Computed values

With N12, we obtain for CdHgSeTe in Pm (-0.8% uniaxial strain along [001]) a volume of 31.9 Å³/atom. With SevenNet-0 (machine-learned potential), we obtain for HfPdAl2 in P4/mmm, tetragonal a volume of 16.8 Å³/atom. Calculations on NbCuNi6 in Cmmm, orthorhombic ((001) in-plane biaxial strain of -1%) with PET-OMAD-S (machine-learned potential) yield a volume of 11.1 Å³/atom. Calculations on Ca2SrO3 in P-3m1, trigonal with rigid-ion Morse (force field) yield a volume of 14.6 Å³/atom. With MACE-MPA-0 (machine-learned potential), we obtain for CuAsS in P-3m1, trigonal ((10-10) in-plane biaxial strain of -2.4%) a volume of 19.4 Å³/atom. Experimentally, unstrained CuAsS (Pnma) has a volume of 19.37 Å³/atom (diffraction). Calculations on CdLaZnIn2 in I-4m2, tetragonal with OFR2 yield a volume of 24.0 Å³/atom. Calculations on Hg3As2I2 in C2/m, monoclinic (under 1 GPa pressure) with rVV10 yield a volume of 31.5 Å³/atom. Calculations on As2Te2Se in Immm, orthorhombic with MACE-MPA-0 (machine-learned potential) yield a volume of 27.1 Å³/atom. With WC, we obtain for SrGaAlS4 in P4/nbm, tetragonal a volume of 22.8 Å³/atom. Calculations on InAlP2 in P-4m2 (at 1 GPa) with MS0 yield a volume of 22.8 Å³/atom. With optB86b-vdW, we obtain for ZnHgSe2 in Cm, monoclinic a volume of 26.2 Å³/atom. With DFT (LDA), we obtain for alpha-As2Te3 in C2/m, monoclinic ((001) in-plane biaxial strain of +2%) a volume of 27.3 Å³/atom. In experiments on unstrained As2Te3 (C2/m), the volume is 28.35 Å³/atom (300 K, diffraction). Calculations on ZrAuAl in P-6m2, hexagonal with r2SCAN+SOC yield a volume of 18.6 Å³/atom. Calculations on NbCu2 in I4/mmm with SevenNet-0 (machine-learned potential) yield a volume of 14.1 Å³/atom. With DFT (r2SCAN), we obtain for W2MoSi6 in C222, orthorhombic a volume of 13.3 Å³/atom. Calculations on CaAg4Zn2 in I4/mmm, tetragonal with N12 yield a volume of 18.3 Å³/atom. With SG4, we obtain for Co4Si3Ge5 in P-43m, cubic a volume of 13.7 Å³/atom. Calculations on Hf2TiSiC4 in P3m1, trigonal (under 8 GPa pressure) with hybrid DFT (HSE06) yield a volume of 13.2 Å³/atom. Calculations on SrIrO3 in Imma, orthorhombic with DFT-PBEsol yield a volume of 12.1 Å³/atom. With AM05, we obtain for Fr2LiScBr2Cl4 in I4/mmm a volume of 29.9 Å³/atom. With WC, we obtain for Ba2AgP in R3m, rhombohedral a volume of 36.2 Å³/atom. With hybrid DFT (HSE06), we obtain for SnSi3Ge6 in Cm a volume of 23.1 Å³/atom. Calculations on Ta5W in Cmmm, orthorhombic with DFT-PBEsol yield a volume of 17.3 Å³/atom. With DFT (r2SCAN), we obtain for MgGeP2 in P-4m2, tetragonal (-0.5% [100] uniaxial strain) a volume of 21.8 Å³/atom.